Crystal	Symmetry	System	Theory	Remark	Top optical phonon [cm-1]	expt.
V2MoNiSi2	R3m, rhombohedral	-	PET-OMat-S (machine-learned potential)	without LO-TO splitting	393	-
MgZnO2	P4/mmm	+1.5% biaxial strain in the (001) plane	rigid-ion Morse (force field)	without LO-TO splitting	662	-
pyrite-type RuS2	Pa-3	at 9 GPa	r²SCAN	without LO-TO splitting	460	-
IrRuNiAl3	P3m1, trigonal	-	MACE-MPA-0 (machine-learned potential)	without LO-TO splitting	323	-
Sb2Te3	R-3m, rhombohedral	(0001) in-plane biaxial strain of -1.5%	LDA	without LO-TO splitting	171	unstrained Sb2Te3 (rhombohedral, R-3m): highest zone-centre phonon 165 cm⁻¹ (Raman spectroscopy)
CdPbSSe	R3m, rhombohedral	-	PET-MAD-S 1.6 (machine-learned potential)	without LO-TO splitting	207	-
A-type Lu2O3	P-3m1	-	PET-OMat-S (machine-learned potential)	without LO-TO splitting	526	Lu2O3 (Ia-3): highest zone-centre phonon 612 cm⁻¹ (Raman)
BaSrFeH6	F-43m, cubic	-	GGA-PBEsol	without LO-TO splitting	1640	-
InGa4P3As2	R3m	-	GGA-PBEsol	without LO-TO splitting	373	-
hcp Fe	-	+2.25% (10-10) biaxial strain, out-of-plane dimension fixed	SevenNet-0 (machine-learned potential)	without LO-TO splitting	145	-
cubic BaF2	Fm-3m	-3% biaxial strain in the (110) plane	PW91	without LO-TO splitting	261	unstrained BaF2 (fluorite, Fm-3m): highest zone-centre phonon 240.9 cm⁻¹ (single crystal, 300 K, Raman spectroscopy)
BiSb3Se2Te4	-	isolated sheet	GGA-PBE	without LO-TO splitting	174	-
HfV3Si4	Pm	-	PET-OMat-S (machine-learned potential)	without LO-TO splitting	465	-
BaCd2P2	P-3m1, trigonal	(0001) in-plane biaxial strain of -0.8%	GGA-PBE	without LO-TO splitting	246	unstrained BaCd2P2 (P-3m1): highest zone-centre phonon 262 cm⁻¹ (powder, Raman)
K5Cl4I	R-3m, rhombohedral	pressurized to 2 GPa	GGA-PBEsol	without LO-TO splitting	211	-
Hf2TiSe6	Immm, orthorhombic	-	MACE-MPA-0 (machine-learned potential)	doubtful: it relaxed to a cell whose proportions differ from the given one's by over 8%; without LO-TO splitting	193	-
WMoS4	-	isolated sheet, uniaxial ΔL/L_0 = +1.5% along the in-plane direction orthogonal to a shortest lattice vector	PET-OMat-S (machine-learned potential)	without LO-TO splitting	445	-
CuAu-I-type Ga2SbAs	-	shear strain of +1.12% between the [110] and [001] directions	PET-MAD-S 1.6 (machine-learned potential)	without LO-TO splitting	246	-
GaTe	-	isolated sheet, biaxial in-plane strain ε = +2.4%	GGA-PBE	without LO-TO splitting	268	-
L10 NiCu	P4/mmm, tetragonal	-	r²SCAN	without LO-TO splitting	287	-
TiNbO4	P21/c	-	SevenNet-0 (machine-learned potential)	without LO-TO splitting	507	-
antifluorite Mg2Sn	Fm-3m, cubic	shear strain of +4.5% between the [001] and [110] directions	r²SCAN	without LO-TO splitting	232	unstrained Mg2Sn (antifluorite, Fm-3m): highest zone-centre phonon 221 cm⁻¹ (ceramic, 300 K, Raman spectroscopy)
gamma-GaSe	R3m	+3% biaxial strain in the (0001) plane, other dimensions held	PET-MAD-S 1.6+D3(BJ) (machine-learned potential)	without LO-TO splitting	293	unstrained GaSe (γ, R3m): highest zone-centre phonon 307.4 cm⁻¹ (single crystal, 298 K, A1 mode, Raman scattering)
Al3GaO6	Cm	-	r²SCAN	without LO-TO splitting	823	-
zinc-blende InP	F-43m	+3% biaxial strain in the (001) plane	RPBE	without LO-TO splitting	263	unstrained InP (zinc blende (B3), F-43m): highest zone-centre phonon 306.9 cm⁻¹ (confocal micro-Raman)
Ge2PBr	-	isolated sheet, biaxial in-plane strain ε = +2%	GGA-PBEsol	without LO-TO splitting	371	-
Fe7Ni	Cmmm, orthorhombic	-	EAM (force field)	without LO-TO splitting	313	-
Li2MnO2	P-3m1, trigonal	uniaxial strain ∥ [0001]: +1.5%, transverse dimensions constant	GGA-PBEsol	without LO-TO splitting	563	-
NiSi2	Fm-3m	-	GGA-PBEsol	without LO-TO splitting	330	-
NaLaHf2O6	Amm2	-	GGA-PBE	without LO-TO splitting	772	-
Li6O2ClBr	P4/mmm, tetragonal	-	GGA-PBEsol	without LO-TO splitting	566	-
Pb3S2Se	P-3m1, trigonal	-	r²SCAN	without LO-TO splitting	232	-